{"formula": "PtPd2NiSi4", "sg": "Pm", "case": "+0.75% biaxial strain parallel to (001)", "xc": "DFT-LDA", "volume [Å³/atom]": 14}
{"formula": "La2PbS4", "sg": "I-42d", "case": "uniaxially strained by +1.5% along [110]", "xc": "PET-MAD-S 1.6+D3(BJ) (machine-learned potential)", "volume [Å³/atom]": 24}
{"formula": "vacancy-ordered double perovskite cesium hexachlorotungstate(IV)", "xc": "r2SCAN meta-GGA", "volume [Å³/atom]": 30, "experiment": "volume 29.87 Å³/atom (293 K, diffraction)"}
{"formula": "Nb2W5", "sg": "C2/m", "case": "-1.5% biaxial strain parallel to (010)", "xc": "GGA-PBE", "volume [Å³/atom]": 16}
{"formula": "Mo2AlC MAX phase", "case": "at p = 3 GPa", "xc": "MACE-MPA-0 (machine-learned potential)", "volume [Å³/atom]": 13}
{"formula": "wurtzite GaN", "sg": "P63mc", "case": "-1% uniaxial strain along [1-100]", "xc": "GGA-PBEsol", "volume [Å³/atom]": 11, "experiment": "unstrained GaN (P63mc): volume 11.52 Å³/atom (diffraction)"}
{"formula": "MgCdS2O8", "sg": "Amm2", "xc": "PBEsol+D3(BJ)", "volume [Å³/atom]": 11}
{"formula": "CaB6 (calcium boride)", "sg": "Pm-3m", "xc": "MACE-MPA-0 (machine-learned potential)", "volume [Å³/atom]": 10, "experiment": "volume 10.17 Å³/atom (diffraction)"}
{"formula": "KLa2VO6", "sg": "C2/m", "xc": "PBE+U", "volume [Å³/atom]": 15}
{"formula": "Sn2STe", "sg": "Pm", "xc": "DFT-LDA", "volume [Å³/atom]": 28}
{"formula": "TiTaN2", "sg": "R-3m", "xc": "GGA-PBE", "volume [Å³/atom]": 10}
{"formula": "Si2ZrO6", "sg": "Immm", "xc": "r2SCAN meta-GGA", "volume [Å³/atom]": 11}
{"formula": "LaLuO3 (lanthanum lutetium oxide)", "sg": "P3m1", "xc": "GGA-PBE", "volume [Å³/atom]": 15}
{"formula": "Pt (platinum)", "sg": "Fm-3m", "xc": "EAM (force field)", "volume [Å³/atom]": 15, "experiment": "volume 15.08 Å³/atom (diffraction)"}
{"formula": "MoRe3", "sg": "P6_3/mmc", "xc": "GGA-PBE", "volume [Å³/atom]": 15}
{"formula": "Cr3Ge", "sg": "Pm-3m", "xc": "MACE-MPA-0 (machine-learned potential)", "volume [Å³/atom]": 12}